First-principles data

PET-OMat-S (machine-learned potential) run on orthorhombic ordered Cd₀.₅Zn₀.₅Bi₂ (No. 22) finished: min. optical phonon freq. at Γ (imag. as negative) = 12.17 1/cm
HSE06@PBE run on tetragonal ordered Li₃OCl₀.₅Br₀.₅ (No. 123) finished: calculated lowest direct band-gap energy E_dir = 6.177 eV
DFT (PBE) run on rhombohedral LiNbMoO₆ (No. 146) finished: bulk modulus B0 = 62 GPa
LAK run on orthorhombic ordered Sn₀.₂₅Ge₀.₂₅Si₀.₅O₂ (No. 35), -1% biaxial strain in the (001) plane finished: calculated band gap = 3.62 eV
DFT-LDA run on orthorhombic MnZnTe₂ (No. 58) finished: calculated band gap = 0.00 eV; vs experiment: MnZnTe2 (alloy, F-43m): optical gap = 2.0 eV (UV-vis-NIR absorption edge)
PBE+D3(BJ) run on 2H-WSe₂ (No. 194), -1.2% biaxial strain in the (0001) plane finished: (0001) out-of-plane strain = 0.487 %
DFT (r2SCAN) run on trigonal ordered Zr₅Al₀.₅Ga₀.₅Pb₃ (No. 162), on the lattice of Zr10AlGaSn6 finished: average distance from each atom to its closest neighbor = 2.864 Å, mean distance between the lead site and the 9 closest atoms = 3.062 Å
SevenNet-l3i5 (machine-learned potential) run on trigonal AuInSeTe (No. 156) finished: average volume per atom = 31.8 Å3/atom
DFT (r2SCAN) run on W₂MoS₄Se₂, isolated sheet, -3% biaxial strain in its plane (remark: doubtful) finished: EA = 4.07 eV
DFT (PBE) run on monoclinic CoPtPdNi (No. 6), -1% biaxial strain in the (001) plane finished: net magnetic moment μ = 0.83 Bohr magnetons per atom
DFT (r2SCAN) run on GeSb₂Se₂Te₂, isolated sheet, +1% uniaxial strain in its plane, at right angles to a shortest lattice vector finished: me* = 0.17 m_e
SCAN run on cubic Na₃YF₆ (No. 225) finished: average volume per atom = 15.8 Å3/atom
DFT (PBEsol) run on orthorhombic WPtPd (No. 44), -3.6% biaxial strain in the (001) plane, other dimensions held finished: average distance from each atom to its closest neighbor = 2.657 Å, min. W–1NN distance = 2.657 Å, longest W bond length in the first coordination shell = 2.760 Å
LDA (VWN) run on rhombohedral ordered Mg₀.₅Zn₀.₅O (No. 166), +2.25% biaxial strain in the (0001) plane finished: mh* (harmonic average over directions) = 1.197 m_e
PET-OMat-S (machine-learned potential) run on trigonal MnVP₂ (No. 164) finished: Voigt–Reuss–Hill shear modulus = 92.42 GPa, Young's modulus E in the Hill approximation = 228.9 GPa, elastic stiffness c11 = 189.4 GPa, elastic stiffness c12 = 72.73 GPa, elastic stiffness c13 = 157.1 GPa, elastic stiffness c33 = 331.7 GPa
PET-MAD-S 1.6 (machine-learned potential) run on BiSc₃Se₂Te₄, isolated sheet (remark: without LO-TO splitting) finished: ω_max(Γ) = 252 1/cm
DFT (PBEsol) run on monoclinic ordered GeS₀.₂₅Se₀.₂₅Te₀.₅ (No. 6), -1.5% biaxial strain in the (010) plane finished: average volume per atom = 23.2 Å3/atom
DFT (PBEsol) run on tetragonal K₂PdF₄ (No. 139) finished: density of states N(E) averaged over approximately EF ± 0.2 eV = 0.235 states/eV per atom
SevenNet-0+D3(BJ) (machine-learned potential) run on trigonal ordered GaTe₀.₂₅Se₀.₅S₀.₂₅ (No. 156) finished: Voigt–Reuss–Hill shear modulus = 13.22 GPa, Young's modulus E in the Hill approximation = 34.29 GPa, elastic stiffness c11 = 63.80 GPa, elastic stiffness c12 = 23.83 GPa, elastic stiffness c13 = 12.53 GPa, elastic stiffness c33 = 39.06 GPa
DFT (PBEsol) run on WSSe, isolated sheet, -0.75% biaxial strain in its plane (remark: without LO-TO splitting) finished: ω_max(Γ) = 422 1/cm
DFT (r2SCAN) run on cubic MnZnCo₄O₈ (No. 216) finished: net magnetic moment μ = 0.36 Bohr magnetons per atom
MACE-MPA-0 (machine-learned potential) run on monoclinic Ti₄Ir₇Co (No. 12), at 5 GPa finished: average volume per atom = 15.2 Å3/atom
DFT-LDA run on Mg2MnFeO6 (P4/mmm) finished: net magnetic moment μ = 0.58 Bohr magnetons per atom
DFT (PBEsol) run on trigonal ordered Ga₀.₅Al₀.₅P (No. 156), at 2 GPa finished: min. optical phonon freq. at Γ (imag. as negative) = 66.17 1/cm
DFT (PBE) run on tetragonal ordered Si₂.₅Ge₀.₅C₂ (No. 82), +1% biaxial strain in the (001) plane, other dimensions held finished: calculated lowest direct band-gap energy E_dir = 1.146 eV
DFT (PBEsol) run on tetragonal PbAl₂TiO₆ (No. 121), at 10 GPa finished: average volume per atom = 9.6 Å3/atom
DFT (PBE) run on rhombohedral ordered Ge₀.₅Si₂.₅N₄ (No. 166), +2.4% biaxial strain in the (0001) plane, other dimensions held finished: average distance from each atom to its closest neighbor = 1.860 Å, min. Ge–1NN distance = 1.992 Å, longest Ge bond length in the first coordination shell = 1.992 Å
DFT (r2SCAN) run on hexagonal ordered GaTe₀.₅Se₀.₅ (No. 187) finished: calculated lowest direct band-gap energy E_dir = 0.535 eV; vs experiment: GaTe0.5Se0.5 (alloy, monoclinic, C2/m): band gap = 1.8 eV (nanostructure, photoluminescence)
GFN1-xTB (tight binding) run on tetragonal ordered Sn₀.₂₅Si₀.₂₅Ge₀.₅ (No. 115), -3% uniaxial strain along [100], other dimensions held finished: min. optical phonon freq. at Γ (imag. as negative) = 37.28 1/cm
DFT (PBE) run on Zn2SSe (P-4m2), +2.4% uniaxial strain along [001] finished: strain energy = 1.916 meV per atom, axial stress under uniaxial loading (tensile positive) = 1.270 GPa
AM05 run on monoclinic Bi₃Sb (No. 8) (remark: doubtful) finished: density of states N(E) averaged over approximately EF ± 0.2 eV = 0.084 states/eV per atom
DFT (r2SCAN) run on orthorhombic PdNiGeSi (No. 25) finished: density of states N(E) averaged over approximately EF ± 0.2 eV = 0.292 states/eV per atom, mean Fermi speed = 6.470 10⁵ m/s